[HSE06 hybrid DFT] Al1 Li5 O4 [P2/m, #10]: volume = 8 Å³ per atom [lab value: Al1 Li5 O4 (Pmmn): volume 9.35 Å³/atom (diffraction)]